Calculated properties

Task: estimate the DFT (LDA) result for titanium diselenide [P6_3mc].
Answer: mean atomic volume 20.6 Å3/atom
In experiments on TiSe2 (P-3m1), the volume is 21.60 Å³/atom (diffraction).

Task: estimate the DFT-r2SCAN result for Al4BiNP2 [Pmm2].
Answer: electronic density of states near the Fermi level (within about 0.2 eV) 0.246 states/eV per atom

Q: What does PET-OMAD-S (machine-learned potential) give for tantalum titanium nitride (TaTiN2) [P-62m]?
A: The compression modulus is 281 GPa.

Q: What does DFT-r2SCAN give for Mg6SSe2Te3 [Pm]?
A: The formation energy per atom is -1.27 eV per atom.

Task: estimate the SOGGA result for ordered AuZn2Ge0.5Si0.5 [P-6m2] (remark: doubtful).
Answer: electronic density of states near the Fermi level (within about 0.2 eV) 0.432 states/eV per atom

Q: What does SevenNet-l3i5 (machine-learned potential) give for potassium hexafluororuthenate(V) [R-3]?
A: The mean atomic volume is 19.6 Å3/atom.

Q: What does DFT-PBEsol give for iron copper sulfide (FeCu4S4) [I-42m] (+2% uniaxial strain parallel to [001])?
A: The net magnetization is 0.44 μB/atom.

Task: estimate the DFT-HSE06 result for the Mg-Zn-Ga compound MgZnGa [F-43m].
Answer: mean atomic volume 19.4 Å3/atom

Task: estimate the DFT-r2SCAN result for ZnAlPO [Pca21].
Answer: m_e* 0.26 m0

Task: estimate the DFT-PBEsol result for SnSiO4 [I-4] (+4.5% biaxial strain in the (001) plane).
Answer: ΔE vs. the undeformed cell 5.161 meV atom⁻¹ and direction-averaged in-plane stress σ_ip (positive for tension) 1.240 GPa

Q: What does DFT-PBEsol give for MoSi2-type Ti2Pd [I4/mmm] (-4.5% biaxial strain in the (100) plane)?
A: The lowest optical-branch frequency at the BZ center (negative for an imaginary mode) is 167.2 1/cm.

Task: estimate the DFT-HSE06 result for ordered Cs0.5K1.5AuSb [Pm] (in the CsK3Au2As2 lattice).
Answer: calculated E_g 1.51 eV

Q: What does DFT-r2SCAN give for BaCa3Zn4Ge4 [C2/m] (-0.8% uniaxial strain along [001])?
A: The mean atomic volume is 23.1 Å3/atom.

Q: What does DFT-HSE06 give for indium nickel silicide (InNi2Si2) [I4/mmm]?
A: The electronic density of states near the Fermi level (within about 0.2 eV) is 0.339 states/eV per atom.

Task: estimate the DFT-r2SCAN result for As2GaIn5Sb4 [C2] (biaxial ε_∥ = +4.5%, (001) plane).
Answer: ΔE vs. the undeformed cell 31.85 meV atom⁻¹ and direction-averaged in-plane stress σ_ip (positive for tension) 3.415 GPa

Task: estimate the HSEsol result for Al3NP2 [P6_3mc] (at 2.5 GPa).
Answer: calculated lowest direct bandgap 0.885 eV

Task: estimate the AM05 result for AsSc2Te [R-3m].
Answer: formation energy per atom -1.37 eV per atom

Task: estimate the DFT-r2SCAN result for magnesium tin nitride [Cm] (in the MgGeN2 lattice) (remark: without LO-TO splitting).
Answer: highest optical phonon frequency at Γ 801 1/cm

Task: estimate the DFT (LDA) result for ordered CdSe0.2Te0.8 [I-4].
Answer: m_e* 0.04 m0

Task: estimate the MACE-MPA-0+D3(BJ) (machine-learned potential) result for ordered Ba0.5Sr0.25Ca0.25CO3 [Pm].
Answer: mean atomic volume 14.2 Å3/atom

Q: What does DFT-r2SCAN give for calcium tin telluride (Ca2SnTe3) [P-3m1]?
A: The mean atomic volume is 32.8 Å3/atom.

Q: What does HSE06+SOC give for gadolinium copper oxide (GdCuO2) [P6_3/mmc] (at 4.5 GPa)?
A: The highest spin magnetic moment among all atomic sites is 6.790 μB and the magnitude of the largest atomic orbital magnetic moment is 0.012 μB.

Q: What does rVV10 give for hafnium ditelluride [I4/mmm] (remark: without LO-TO splitting)?
A: The highest optical phonon frequency at Γ is 148 1/cm.

Q: What does DFT-r2SCAN give for the W-Ta-Rh compound W3TaRh2 [Fmm2]?
A: The mean atomic volume is 16.0 Å3/atom.